Calculated properties

At the AK13 level, AlSiTe3 (#12) shows a me* of 0.65 m₀.

According to PBEsol, CsNpCuS3 (#63) (uniaxial [010] strain of +1%) has a mean atomic volume of 25.1 Å³ per atom. In the lab, unstrained CsNpCuS3 (Cmcm) shows a volume of 25.55 Å³/atom (100 K, diffraction).